Simulation summary

At the r²SCAN level, YPt3Ge [P4mm] shows a lattice constant a of 4.031 Å, a lattice constant c of 5.732 Å, a density of 13.31 g/cm³ and a mean distance to the nearest neighbour of 2.507 Å. At the r2SCAN+D3(BJ) level, ordered In0.75Ga0.25Se [R3m] ((0001) biaxial strain, ε = +1.5%) shows a lattice constant a of 4.011 Å, a lattice constant c of 49.60 Å, a density of 5.263 g/cm³, a mean distance to the nearest neighbour of 2.612 Å, a shortest distance from Ga to its first shell of neighbours of 2.541 Å and a longest distance from Ga to its first shell of neighbours of 2.618 Å. According to r²SCAN, chalcopyrite AgAlS2 ((001) biaxial strain, ε = -1.2%) has a lattice constant a of 5.654 Å, a lattice constant c of 10.52 Å, a density of 3.929 g/cm³, a mean distance to the nearest neighbour of 2.327 Å, a shortest distance from Ag to its first shell of neighbours of 2.549 Å and a longest distance from Ag to its first shell of neighbours of 2.549 Å. When unstrained AgAlS2 (chalcopyrite, I-42d) is measured, a = 5.707, c = 10.28 Å (298 K) and the density is 3.94 g/cm³. At the r²SCAN level, Sr4ZrPb3O12 [P-1] ((010) biaxial strain, ε = +1.6%) shows a lattice constant a of 5.944 Å, a lattice constant b of 5.876 Å, a lattice constant c of 8.451 Å, a density of 7.063 g/cm³, a mean distance to the nearest neighbour of 2.216 Å and a shortest distance from Sr to its first shell of neighbours of 2.509 Å. According to r²SCAN, Y6Zn3AlGa2 [Immm] (uniaxial [001] strain of +2.4%) has a lattice constant a of 5.048 Å, a lattice constant b of 7.077 Å, a lattice constant c of 15.52 Å, a density of 5.368 g/cm³, a mean distance to the nearest neighbour of 3.077 Å and a shortest distance from Zn to its first shell of neighbours of 3.068 Å. According to r²SCAN, Sr2FeO2F2 [I4/mmm] (uniaxial [110] strain of -2.4%) has a lattice constant a of 3.960 Å, a density of 4.920 g/cm³, a mean distance to the nearest neighbour of 2.260 Å, a shortest distance from F to its first shell of neighbours of 2.470 Å and a mean transverse strain of 0.557 %. At the r²SCAN level, Cu2GeS2Se [Imm2] shows a lattice constant a of 3.830 Å, a lattice constant b of 11.26 Å, a lattice constant c of 5.378 Å, a density of 4.907 g/cm³, a mean distance to the nearest neighbour of 2.280 Å and a shortest distance from Ge to its first shell of neighbours of 2.225 Å. According to r²SCAN, In3Te2 [C2/m] has a lattice constant a of 7.596 Å, a lattice constant b of 4.368 Å, a lattice constant c of 9.673 Å, a density of 6.431 g/cm³, a mean distance to the nearest neighbour of 3.081 Å and a mean distance from In to its 6 nearest neighbours of 3.154 Å. According to r²SCAN, NaAlSnSe4 [I-4] has a lattice constant a of 6.569 Å, a lattice constant c of 9.615 Å, a density of 3.879 g/cm³, a mean distance to the nearest neighbour of 2.490 Å and a mean distance from Se to its 2 nearest neighbours of 2.469 Å. According to r²SCAN, ordered Hf0.5Zr0.5SnS4 [C2/m] has a lattice constant a of 12.83 Å, a lattice constant b of 7.347 Å, a lattice constant c of 7.350 Å, a density of 4.447 g/cm³, a mean distance to the nearest neighbour of 2.554 Å and a β of the conventional cell of 124.6 °. At the r²SCAN level, ordered Rb0.5K0.5CdP [P-3m1] shows a lattice constant a of 4.409 Å, a lattice constant c of 10.30 Å, a density of 3.937 g/cm³ and a mean distance to the nearest neighbour of 2.903 Å. According to GGA-PBEsol, ScZr4In [Cmmm] has a lattice constant a of 4.372 Å, a lattice constant b of 14.12 Å, a lattice constant c of 4.280 Å, a density of 6.596 g/cm³ and a mean distance to the nearest neighbour of 3.059 Å. According to r²SCAN, ordered Cd0.2Hg0.8Se0.2Te0.8 [R3m] has a lattice constant a of 4.597 Å, a lattice constant c of 56.09 Å, a density of 7.300 g/cm³ and a mean distance to the nearest neighbour of 2.788 Å. According to r²SCAN, D022 NbPd3 [I4/mmm] ((110) biaxial strain, ε = -1%) has a lattice constant a of 3.898 Å, a lattice constant c of 7.947 Å, a density of 11.34 g/cm³, a mean distance to the nearest neighbour of 2.731 Å, a shortest distance from Nb to its first shell of neighbours of 2.731 Å and a longest distance from Nb to its first shell of neighbours of 2.783 Å. In the lab, unstrained NbPd3 (I4/mmm) shows a = 3.895, c = 7.913 Å (diffraction). At the r²SCAN level, CuAlSTe [Cc] shows a lattice constant a of 8.002 Å, a lattice constant b of 8.001 Å, a lattice constant c of 6.829 Å, a density of 4.624 g/cm³, a mean distance to the nearest neighbour of 2.371 Å and a β of the conventional cell of 124.7 °. At the r²SCAN level, TiMoSi2C4 [P3m1] (P = 12 GPa) shows a lattice constant a of 3.109 Å, a lattice constant c of 10.60 Å, a density of 4.643 g/cm³, a mean distance to the nearest neighbour of 1.894 Å, a shortest distance from Ti to its first shell of neighbours of 1.937 Å and a longest distance from Ti to its first shell of neighbours of 2.087 Å. At the HSE level, ZrSiC2 [P63mc] (-0.75% biaxial strain in the (0001) plane) shows a lattice constant a of 3.277 Å, a lattice constant c of 11.25 Å, a density of 4.549 g/cm³, a mean distance to the nearest neighbour of 1.966 Å, a shortest distance from C to its first shell of neighbours of 1.892 Å and a longest distance from C to its first shell of neighbours of 2.104 Å. According to r²SCAN, Al4NPAs2 [Pm] has a lattice constant a of 6.108 Å, a lattice constant b of 3.730 Å, a lattice constant c of 6.506 Å, a density of 3.392 g/cm³, a mean distance to the nearest neighbour of 2.164 Å and a β of the conventional cell of 90.33 °. At the r²SCAN level, ordered Ga0.8Al0.2N [I-4m2] shows a lattice constant a of 3.168 Å, a lattice constant c of 22.36 Å, a density of 5.562 g/cm³, a mean distance to the nearest neighbour of 1.933 Å, a shortest distance from Al to its first shell of neighbours of 1.897 Å and a longest distance from Al to its first shell of neighbours of 1.897 Å. At the rev-vdW-DF2 level, PtS2 [R-3m] shows a lattice constant a of 3.569 Å, a lattice constant c of 31.08 Å, a density of 7.533 g/cm³, a mean distance to the nearest neighbour of 2.400 Å, a shortest distance from Pt to its first shell of neighbours of 2.396 Å and a longest distance from Pt to its first shell of neighbours of 2.406 Å. In the lab, PtS2 (P-3m1) shows a density of 7.66 g/cm³ (298 K). According to r²SCAN, CaNiGeSi2 [I4mm] has a lattice constant a of 4.107 Å, a lattice constant c of 9.831 Å, a density of 4.557 g/cm³ and a mean distance to the nearest neighbour of 2.438 Å. At the r²SCAN level, V2Cr3 [I4/mmm] ((110) biaxial strain, ε = +0.5%) shows a lattice constant a of 2.878 Å, a lattice constant c of 14.53 Å, a density of 7.118 g/cm³, a mean distance to the nearest neighbour of 2.466 Å, a shortest distance from Cr to its first shell of neighbours of 2.433 Å and a longest distance from Cr to its first shell of neighbours of 2.544 Å. At the r²SCAN level, LaY3Sb2Se2 [Pm] ((100) biaxial strain, ε = -0.5%) shows a lattice constant a of 7.448 Å, a lattice constant b of 4.288 Å, a lattice constant c of 7.429 Å, a density of 5.987 g/cm³, a mean distance to the nearest neighbour of 2.983 Å and a shortest distance from Sb to its first shell of neighbours of 3.026 Å. At the r²SCAN level, CaNi3Al2 [P6/mmm] shows a lattice constant a of 5.239 Å, a lattice constant c of 3.757 Å, a density of 5.022 g/cm³, a mean distance to the nearest neighbour of 2.514 Å, a shortest distance from Ni to its first shell of neighbours of 2.412 Å and a longest distance from Ni to its first shell of neighbours of 2.620 Å.